Calculated properties

Compound  Symmetry  Functional  Result  measured
orthorhombic Ag$_3$Sn  -  r²SCAN  shear modulus of elasticity 26 GPa; Young's modulus 72 GPa  Young's modulus = 75 GPa (nanoindentation)
Zr$_5$Tl$_3$Sb (zirconium thallium antimonide)  P6$_3$/mcm  a learned potential, quasi-harmonic to first order, on a structure that the potential relaxed and DFT didn't  α$_L$ (directional avg., 300 K, ML potential) 11.4 10⁻⁶/K; mean α$_L$ (ML potential, 300–1000 K) 11.6 10⁻⁶/K; MLIP-predicted mode-averaged Gruneisen parameter at T = 300 K 1.95; (∂P/∂T)_V at 300 K from a machine-learned interatomic potential 3.51 MPa/K; lattice thermal expansion coefficient (1/a)(da/dT) at 300 K with an ML potential 11.1 10⁻⁶/K; linear thermal expansion coefficient along the b axis at 300 K from a machine-learned potential 11.1 10⁻⁶/K  -
Cs-Pt-Ag compound CsPtAg  P4/mmm  r²SCAN  average volume per atom 38.1 Å3/atom  -
Ba$_2$HfTiO$_6$ (barium hafnium titanium oxide)  Fm$\bar{3}$m  PBEsol  magnetic moment 0.00 μ_B/atom  -
HgInTeCl$_3$  P2$_1$/m  r²SCAN+rVV10  static relative permittivity 9.4  -
MgAl$_2$S$_4$ (magnesium aluminum sulfide)  Pnma  r²SCAN  magnetic moment 0.00 μ_B/atom  -
Si(NH$_2$)$_2$  Cmc2$_1$  r²SCAN+rVV10  magnetic moment 0.00 μ_B/atom  -
CaMgCu$_2$Ge$_2$ (calcium magnesium copper germanide)  P4/nmm  r²SCAN  electrical resistivity of a square nanowire 8 nm wide at 300 K (r2SCAN) 29.7 μΩ·cm  -
Lu2AsBr2  P-3m1  PBEsol  phonon-limited TCR at 300 K 0.35 % per K  -
Ca-Au compound CaAu$_5$  F$\bar{4}$3m  r²SCAN  mass density 14.38 g cm⁻³; energy above the lowest-energy combination of other phases 1 meV per atom; atomization energy per atom 3.64 eV/atom; Fermi-level density of states 0.25 per eV per atom  -
W$_2$MoSe$_6$ (tungsten molybdenum selenide)  P$\bar{6}$2m  r²SCAN+D4  smallest separation ΔE$_{min}$ to the next band for near-edge hole states 0.00 eV; hole effective mass in the lightest direction 0.94 m_0; effective hole mass m$_h$* along the direction of largest mass 1.39 m_0; energy separation between the highest and second-highest valence bands at the VBM k-point 0.08 eV; max(⟨m$_e$*⟩, ⟨m$_h$*⟩) 1.20 m_0  -
BaCaSn$_2$O$_6$ (barium calcium tin oxide)  Pmc2$_1$  HSE06  theoretical band gap 3.40 eV  -